DFT results

At the hybrid DFT (HSE06) level, Al2AsSb in P3m1 (-0.5% biaxial strain in the (0001) plane) shows a calculated band-gap energy of 1.01 eV. According to DFT (PBEsol), MgCdHg2Te4 in P-42m has a calculated band-gap energy of 0.28 eV. At the HSEsol level, FeAs2 in Pnnm, #58 (remark: doubtful: the k-points may have missed a band edge, or a crossing of bands) shows a calculated band-gap energy of 1.22 eV. In the lab, FeAs2 (Pnnm) shows a band gap of 0.2 eV (marcasite, single crystal, electrical resistivity). At the hybrid DFT (HSE06) level, Mg2TaN3 in Cmc21, #36 shows a calculated band-gap energy of 4.17 eV. According to MS2, TaAl in Immm, #71 has a calculated band-gap energy of 0.00 eV. Experimentally, TaAl (phase not stated) has a band gap of 0 eV (metallic, no gap). According to DFT (r2SCAN), Ba5P4 in Cmce, #64 (+1.5% biaxial strain in the (001) plane) has a calculated band-gap energy of 1.19 eV. At the DFT (PBEsol) level, ZrSn3S5Se3 in R3m, #160 (remark: doubtful: the gap is so narrow that the bands may be crossed or inverted) shows a calculated band-gap energy of 0.14 eV. According to hybrid DFT (HSE06), InNbO4 in P2/c has a calculated band-gap energy of 4.81 eV. According to hybrid DFT (HSE06), Zr3RuPt2 in P4/mmm, #123 has a calculated band-gap energy of 0.00 eV. According to DD-RSH-CAM, Mg2SSe in R-3m has a calculated band-gap energy of 3.21 eV. According to hybrid DFT (HSE06), KPtF6 in R-3 has a calculated band-gap energy of 0.00 eV. At the HISS level, BaYZn4 in Immm (remark: doubtful: it relaxed to a cell whose proportions differ from the given one's by over 8%) shows a calculated band-gap energy of 0.00 eV. According to hybrid DFT (HSE06), Ca4PCl5 in C2/m (on the lattice of Ca4PBr5) has a calculated band-gap energy of 3.13 eV. According to rVV10, NbAgAu in P63/mmc, #194 has a calculated band-gap energy of 0.00 eV. At the DFT (PBEsol) level, Sn3Ge3Pb2 in R3m, #160 shows a calculated band-gap energy of 0.00 eV. At the DD-r2SCANH+SOC level, Sc2Se3 in R-3c, #167 shows a calculated band-gap energy of 1.99 eV. Experimentally, Sc2Se3 (Fddd) has a band gap of 2.13 eV. At the DFT (LDA) level, Ga2Al5P4As3 in R3m, #160 (on the lattice of Ga2Al5P4Sb3) shows a calculated band-gap energy of 0.64 eV. According to DFT (r2SCAN), Ga7PSb6 in I-4m2, #119 (on the lattice of Al7PSb6) has a calculated band-gap energy of 0.30 eV. At the revTPSS level, MgHfIrGa in F-43m, #216 shows a calculated band-gap energy of 1.04 eV. At the optB86b-vdW level, ZrNb2WP4 in Pmm2, #25 shows a calculated band-gap energy of 0.00 eV. At the hybrid DFT (HSE06) level, CsRb2AgF4 in Imm2, #44 shows a calculated band-gap energy of 4.02 eV. At the B1WC level, half-Heusler TaRhSn shows a calculated band-gap energy of 1.85 eV. At the DFT (LDA) level, GaAl4N5 in I4/m, #87 (+1.5% uniaxial strain along [001]) shows a calculated band-gap energy of 3.11 eV. According to HISS, HfCoAl5 in P4/mmm, #123 has a calculated band-gap energy of 0.00 eV.